First-principles data

Crystal, Space group, Functional, Modulus of elasticity in shear [GPa], Young's modulus E [GPa], experiment
Sc3SiSe2, C2/c, r2SCAN, 57, 140, -
MoTi, Cmmm, r2SCAN, 41, 114, -
TiSc8N6, R-3, r2SCAN, 79, 197, -
SnLaO, P4/nmm, r2SCAN, 29, 76, -
CrYTeO6, P-31c, r2SCAN, 80, 205, -
HfW7, P4/mmm, r2SCAN, 129, 335, -
Ce2Cs2Te5, Cmce, r2SCAN+rVV10, 11, 30, -
Zn2In2O5, R3m, r2SCAN, 48, 130, -
Pd5Ge2, C2/c, r2SCAN, 24, 69, -
SnIr2Sb, Pmc21, r2SCAN+rVV10, 68, 177, -
Mo4W2Ta3, P-3m1, r2SCAN+rVV10, 116, 303, -
ZnNa4O3, Cc, r2SCAN+U, 21, 55, -
VLi5Si2O8, C2, r2SCAN+U, 36, 94, -
Ba5SbTe2I2, C2/m, r2SCAN+rVV10, 16, 40, -
NaB6, Pm-3m, PBEsol, 79, 200, -
fluorosulfuryl azide, Cc, r2SCAN+rVV10, 8, 20, -
monoclinic Gd2O3, C2/m, r2SCAN, 62, 162, "shear modulus = 58 GPa (monoclinic, polycrystal, 293 K, zero porosity, read from graph), Young's modulus = 157 GPa (powder, sonic resonance)"
Zn4MgS5, I-4, r2SCAN+rVV10, 31, 82, -
Pt3Se4, C2/m, r2SCAN+D4, 20, 53, -
SrPrCoO4, I4mm, r2SCAN+U, 99, 248, -
BaSrO4, C2/m, r2SCAN, 26, 67, -
CoIr, P-6m2, r2SCAN, 147, 376, -
Zr2RuGa3, Cm, r2SCAN, 49, 129, -
MgZnS2, P-4m2, r2SCAN+rVV10, 26, 69, -